Task: estimate the PBE+D3(BJ) result for WMoS₄ in R3m (+1.5% strain applied along the [11̄00] axis).
Answer: theoretical smallest valence-to-conduction band gap at the same k-point 1.490 eV
As measured, unstrained WMoS4 (alloy, P63/mmc) has a smallest direct gap of 1.92 eV (80 K, reflectance).

Q: What does DFT (PBEsol) give for Ni2GeSi in Pmc21 (-1% uniaxial strain along [010])?
A: The longest center-to-vertex distance in the Si coordination polyhedron is 2.756 angstrom and the avg. transverse strain ε_T is 0.336 %.

Task: estimate the DFT (r2SCAN) result for a two-dimensional (2D) nanosheet of W₃S₅Se (uniaxial strain of +2.25% parallel to the shortest primitive vector, no Poisson relaxation) (remark: doubtful).
Answer: reciprocal of the direction-averaged inverse hole effective mass 1.890 m0

Q: What does DFT (PBEsol) give for Co₃Ag₃In₂Bi₂ in Pmm2?
A: The length of lattice vector a is 4.429 angstrom, the cell length b is 5.317 angstrom, the unit-cell parameter c is 8.077 angstrom, the crystallographic density D_x is 10.02 g/cc and the average distance from each atom to its closest neighbor is 2.549 angstrom.

Task: estimate the MACE-MPA-0 (machine-learned potential) result for γ-TiAl in P4/mmm ((100) biaxial strain, ε_∥ = +2.4%, ε_⊥ = 0).
Answer: lowest zone-centre optic mode frequency (negative when imaginary) 202.6 cm⁻¹

Task: estimate the DFT (PBEsol) result for RuCuAl₄ in P2₁/m (+3% axial strain along [001] at fixed cross-section) (remark: doubtful).
Answer: applied uniaxial stress (σ > 0 for tension) 5.433 GPa

Q: What does DFT (PBEsol) give for Al₄PAs₂Sb in P3m1 (fixed Ga₄PAs₂Sb cell)?
A: The elastic stiffness constant C13 is 38.20 GPa, the elastic stiffness constant C33 is 146.4 GPa, the elastic stiffness constant C44 is 28.40 GPa, the Poisson's ratio (Voigt–Reuss–Hill average) is 0.287, the longitudinal wave velocity of the polycrystalline aggregate is 5.746 km/s and the polycrystalline shear wave velocity is 3.142 km/s.

Task: estimate the PET-OMAD-S (machine-learned potential) result for BaSrPI in R3m.
Answer: B_0 27 GPa

Task: estimate the DFT (LDA) result for ScIn₂GaO₆ in R3 (biaxially strained by +1% in the (0001) plane).
Answer: conduction-band effective mass 0.27 m0

Task: estimate the DFT (r2SCAN) result for C40 VSi₂ in P6₄22.
Answer: density of states within about 0.2 eV of the Fermi energy 0.546 states/eV per atom

Task: estimate the MACE-MPA-0 (machine-learned potential) result for HfZrCrN3 in I4mm.
Answer: isotropic shear modulus μ (Hill approximation) 101.2 GPa, Hill-averaged Young's modulus 266.2 GPa, elastic stiffness constant C11 386.6 GPa, elastic stiffness constant C12 177.1 GPa, elastic stiffness constant C13 148.3 GPa and elastic stiffness constant C33 448.3 GPa

Q: What does DFT (PBE) give for TiMoNb₃Ru₅ in Pm?
A: The enthalpy of formation is -0.25 eV per atom.

Task: estimate the optB88-vdW result for B2 IrAl (at p = 8 GPa).
Answer: density of states within about 0.2 eV of the Fermi energy 0.248 states/eV per atom and ⟨v_F⟩ 3.920 10⁵ m/s

Q: What does DFT (PBE) give for Rb₃Fe₄Ge₁₆ in I4/mmm?
A: The length of lattice vector a is 6.501 angstrom and the unit-cell parameter c is 22.45 angstrom.

Task: estimate the DFT (LDA) result for antifluorite Mg₂Sn in Fm3̄m.
Answer: longitudinal wave velocity of the polycrystalline aggregate 4.827 km/s, polycrystalline shear wave velocity 2.835 km/s and Debye temperature derived from elastic moduli 321.2 K
As measured, Mg2Sn (Fm-3m) has a Debye temperature of 240 K (300 K).

Q: What does DFT (PBEsol) give for Nb₂AsP in Imm2 (biaxially strained by -0.75% in the (001) plane)?
A: The V/N is 16.5 Å³/atom.